DFT results

Q: What does DFT (PBEsol) give for Sn (Fm-3m)?
A: The density of states within about 0.2 eV of the Fermi energy is 0.530 states/eV per atom and the average Fermi velocity is 15.04 10⁵ m/s.

Q: What does r2SCAN meta-GGA give for Sc₃TaO₇ (C222₁, #20)?
A: The formation energy is -3.6 eV/atom.

Task: estimate the rev-vdW-DF2 result for Zr_Sc in Sc₂Ge₂S₅ (P3̄m1, #164) (on 1 of 8 sublattice sites) (remark: doubtful: the moment doesn't fit the electron count, so bands are partly filled on this k-mesh).
Answer: total magnetization of the cell 0.781 μB and maximum local spin moment 0.204 μB

Task: estimate the RPBE+D3(BJ) result for a nanosheet of zinc chloride (R3̄m, #166) (1 monolayer).
Answer: ionization energy 7.8 eV

Measurements on TiC (Fm-3m) find a volume of 10.13 Å³/atom (diffraction).
Task: estimate the PET-OMat-S+D3(BJ) (machine-learned potential) result for zinc-blende TiC (F-43m).
Answer: average volume per atom 13 Å³ per atom

Task: estimate the DFT (PBE) result for the (010) surface of CoAgSn2 (Pmn21) (13.8 Å film).
Answer: mean NN distance 2.658 Å, slab thickness d between the centres of the outermost atoms 13.44 Å and min. internuclear distance 2.578 Å

Task: estimate the r2SCAN meta-GGA result for a (101̄0) slab of C14 HfOs₂ (13.5 Å slab).
Answer: density of states within about 0.2 eV of the Fermi energy 1.064 states/eV per atom

Q: What does SevenNet-l3i5 (machine-learned potential) give for Cs₂CaHgF₆ (Fm3̄m, #225)?
A: The average volume per atom is 20 Å³ per atom.

As measured, ZnS (phase not stated) has an ionisation energy of 7.5 eV (photothreshold).
Q: What does HSE06@PBE give for a (112̄0) slab of 4H-zinc sulphide (3.8 Å slab)?
A: The ionization energy is 7.1 eV.

Q: What does rVV10 give for GeSb2S2Te2 (R3m)?
A: The lattice constant a is 4.146 Å, the lattice parameter c is 39.40 Å, the volumetric mass density is 5.397 g/cc, the mean NN distance is 2.853 Å and the avg. interlayer spacing is 13.13 Å.

Q: What does DFT (PBEsol) give for a (010) slab of Ge₂BiSbTe₅ (Cm, #8) (9.3 Å slab)?
A: The conduction band minimum below the vacuum level is 4.6 eV.

Task: estimate the DFT (PBEsol) result for a (112̄0) slab of GaAlNAs (P3m1, #156) (7.1 Å slab).
Answer: conduction band minimum below the vacuum level 4.5 eV